Calculated properties

Task: estimate the r²SCAN+rVV10 result for Al4V2O11 (No. 150).
Answer: magnetic moment 0.00 μB/atom

Task: estimate the optB86b-vdW result for BaRhSi (No. 129).
Answer: volume 27.1 Å³/atom

Task: estimate the GGA-PBE result for CsTl4Br5 (No. 166).
Answer: density 6.20 g/cm³, energy above competing phases 47 meV/atom and cohesive energy 2.58 eV/atom

Q: What does GGA-PBE give for GdCrS3 (No. 62)?
A: The density is 5.26 g/cm³, the energy above competing phases is 20 meV/atom and the cohesive energy is 4.79 eV/atom.
Measurements on GdCrS3 (monoclinic, P21/c) find a density of 5.29 g/cm³ (X-ray density).

Task: estimate the GGA-PBE result for LiCrTeS (No. 109).
Answer: largest atomic moment 2.79 μB, magnetisation 0.00 T and lead of parallel spins over the best other order -24 meV per magnetic atom

Q: What does r²SCAN+U give for MnV2O4 (I41/a)?
A: The density is 4.72 g/cm³ and the energy above competing phases is -58 meV/atom.
When MnV2O4 (cubic spinel, Fd-3m) is measured, the density is 4.76 g/cm³ (pycnometry).

Task: estimate the r²SCAN+U+rVV10 result for K3NaFeCl6 (No. 12).
Answer: volume 28.1 Å³/atom
In the lab, K3NaFeCl6 (R-3c) shows a volume of 25.66 Å³/atom (84 K, diffraction).

Q: What does r²SCAN with spin-orbit coupling in second variation give for MnReCl6 (No. 149)?
A: The anisotropy constant K in r2SCAN is 0.36 MJ/m³, the anisotropy energy per magnetic atom in r2SCAN is 0.238 meV and the orbital moment of the most magnetic atom in r2SCAN is -0.001 μB.

Task: estimate the HSE result for KPdF3 (Pm-3m).
Answer: largest atomic moment 1.37 μB and magnetisation 0.00 T

Task: estimate the r²SCAN+U result for Mg2FeO4 (No. 141).
Answer: density 3.84 g/cm³, energy above competing phases 145 meV/atom and states at Fermi level 0.41 per eV per atom

Task: estimate the r²SCAN result for Er(OH)3 (erbium hydroxide) (No. 176).
Answer: formation energy -2.12 eV/atom
Experimentally, Er(OH)3 (P63/m) has a formation enthalpy of -340.5 kcal/mol (298 K).

Q: What does r²SCAN+rVV10 give for BaCaCl4 (No. 15)?
A: The magnetic moment is 0.00 μB/atom.

Q: What does r²SCAN give for LuOCl (lutetium oxychloride) (No. 12)?
A: The volume is 19.5 Å³/atom.

Q: What does DD-r²SCANH with spin-orbit coupling give for NbIBr3 (No. 2)?
A: The excess of the least direct gap over the band gap by DD-r2SCANH is 0.00 eV.

Q: What does r²SCAN+rVV10 give for CoMnO3(OH) (No. 4)?
A: The largest atomic moment is 2.38 μB, the magnetisation is 0.00 T and the lead of parallel spins over the best other order is -28 meV per magnetic atom.

Q: What does HSE give for KMg4As2P (R-3m)?
A: The calculated least direct gap is 1.58 eV.